Simulation summary

compound	space group	system	method	remark	result	expt.
HfO6Pb2Ti	Fm-3m	+1.5% biaxial strain in the (001) plane	r²SCAN	-	volume 13 Å³ per atom	-
ordered Sn1.5Ge1.5N4	Pm	+2.25% biaxial strain in the (001) plane, other dimensions held	GGA-PBEsol	-	calculated band gap 0.6 eV	-
Mg5ZnO6	Cmmm	-	GGA-PBEsol	-	formation energy -2.6 eV per atom	-
4H-silicon carbide	-	-	GGA-PBEsol	-	calculated band gap 2.1 eV	band gap = 3.2 eV (4H, scanning tunnelling spectroscopy)
CuPb3Zr5	P63/mcm	-	MACE-MPA-0 (machine-learned potential)	-	volume 22 Å³ per atom	-
Co3GeNiSi	Pm	-	GGA-PBE	-	lattice constant a 4.998 Å; lattice constant b 3.754 Å; lattice constant c 7.182 Å; density 8.287 g/cm³; mean distance to the nearest neighbour 2.344 Å; β of the conventional cell 90.68 °	-
ordered Ga0.5Al0.5Sb	Ima2	-	LDA	-	electron effective mass 0.04 electron masses	-
AlGa2InP4	P-4m2	+4.5% uniaxial strain along [001], other dimensions held	GW (G0W0 from PBEsol)	-	calculated smallest direct gap 1.854 eV	-
Lu3NTe3	P-62m	-	HSE	-	calculated smallest direct gap 1.165 eV	-
NbSe4W	P-6m2	-	LDA	doubtful: it includes the strain energy of another functional's geometry	formation energy -0.7 eV per atom	-
zinc-blende InP	F-43m	-0.5% biaxial strain in the (001) plane	mBJ	-	calculated smallest direct gap 1.397 eV	unstrained InP (F-43m): band gap = 1.29 eV (298 K)
C2Mo	P6222	-	r²SCAN	-	lowest optical phonon at the zone centre (negative if imaginary) -487.1 cm⁻¹	-